DFT results

## LaVO4 [I41/a], at 1.5 GPa
HSE06 hybrid DFT results
remark: doubtful: it includes the strain energy of another functional's geometry
enthalpy with the I41/amd phase taken as zero: 24.21 meV per atom

## Ba2AlNbO6 [Fm-3m]
HSE06 hybrid DFT results
volume per atom: 13 Å³ per atom

## double perovskite NaLa$_2$TaO$_6$
r2SCAN meta-GGA results
mean nearest-neighbor distance d$_{NN}$(O): 1.993 angstrom

## cubic Pd$_2$AgAs [Fm-3m, cubic], on the lattice of Pd2AgSb
PBEsol+DMFT results
max. long-lived d moment (PM state): 0.013 μB
maximum short-time (τ = 0) d-shell moment: 0.702 μB
m*/m$_{band}$: 1.035

## Cu2Ga2S5 [P-3m1]
rVV10 results
C$_{33}$: 68.59 GPa
C$_{44}$: 11.55 GPa
polycrystalline Poisson's ratio ν (Hill average): 0.320

## orthorhombic boron sulfide (B$_2$S$_3$) [Cmc2$_1$, orthorhombic], -0.5% uniaxial strain along [100]
DFT (PBEsol) results
elastic strain energy: 0.187 meV per atom
uniaxial stress (tension positive): -0.864 GPa

## tetragonal YRh$_4$CuGa$_2$ [P4/mmm, tetragonal]
DFT (PBEsol) results
remark: without LO-TO splitting
ω$_{max}$(Γ): 252 cm⁻¹

## monoclinic Sn$_7$C [Pm, monoclinic], +5.4% shear strain between [001] and [010]
DFT (PBEsol) results
remark: without LO-TO splitting
ω$_{max}$(Γ): 523 cm⁻¹

## monoclinic Ca$_2$Au$_3$Ga [Cm, monoclinic]
r2SCAN meta-GGA results
DOS within ~0.2 eV of E$_F$: 0.516 states/eV per atom
unscreened plasma energy averaged over polarisation directions: 4.244 eV
direction-averaged resistivity scaling figure of merit (ρ$_{0λ}$): 16.28 10⁻¹⁶ Ω m²

## orthorhombic MgScPt [Cmcm, orthorhombic], -3% biaxial strain in the (001) plane
DFT (PBEsol) results
calculated electronic band gap: 0.0 eV

## rhombohedral Ca$_2$Rh$_3$In [R-3m, rhombohedral]
r2SCAN meta-GGA results
volume per atom: 19 Å³ per atom

## tetragonal HfZrCu [P4/nmm, tetragonal]
r2SCAN meta-GGA results
volume per atom: 19 Å³ per atom

## trigonal GeSi$_2$ [P3m1, trigonal], -1.2% uniaxial strain along [0001]
Tersoff (force field) results
elastic strain energy: 1.564 meV per atom
uniaxial stress (tension positive): -2.008 GPa

## cubic Cs$_3$SO$_4$H [P-43m, cubic]
HSE06 hybrid DFT results
density: 3.770 g cm⁻³
mean nearest-neighbour (NN) spacing: 2.162 angstrom
unit cell dimension a: 6.022 angstrom
⟨d$_{NN}$⟩ (H site, 6-fold coordination): 3.011 angstrom

## rhombohedral lanthanum ferrite
r2SCAN meta-GGA results
remark: doubtful: the average over energy may be far from the value at the Fermi level itself, and can even change the other way
DOS within ~0.2 eV of E$_F$: 0.175 states/eV per atom

## Pt2Fe7 [P-31m]
r2SCAN meta-GGA results
enthalpy of formation: -0.1 eV/atom

## Sr2ZnSe2F2 [P-4m2]
r2SCAN meta-GGA results
remark: doubtful
reciprocal of the direction-averaged inverse hole effective mass: 0.819 m_0

## Na2Ge2O5 [C2/m]
MACE-MPA-0 (machine-learned potential) results
remark: without LO-TO splitting
ω$_{max}$(Γ): 828 cm⁻¹

## cubic Cd$_3$Te$_2$Cl$_2$ [I2$_1$3, cubic]
PBE0-1/3+SOC results
compression modulus: 17 GPa

## orthorhombic VMoN$_2$ [Pnnm, orthorhombic], on the lattice of NbMoN2
r2SCAN meta-GGA results
DOS within ~0.2 eV of E$_F$: 0.564 states/eV per atom

## tetragonal Mg$_4$CuSi [I422, tetragonal]
DFT (PBEsol) results
compression modulus: 60 GPa

## rhombohedral arsenic triselenide (As$_2$Se$_3$) [R-3m, rhombohedral], +2.4% biaxial strain in the (0001) plane
rev-vdW-DF2 results
volume per atom: 24 Å³ per atom
measured: unstrained As2Se3 (P21/c): volume = 25.62 Å³/atom (diffraction)

## Sn3Si6C [Imm2], at 1 GPa
r2SCAN meta-GGA results
remark: without LO-TO splitting
ω$_{max}$(Γ): 497 cm⁻¹

## rhombohedral Cu$_5$Sn [R32, rhombohedral]
r2SCAN meta-GGA results
ρλ along the c-axis: 11.54 10⁻¹⁶ Ω m²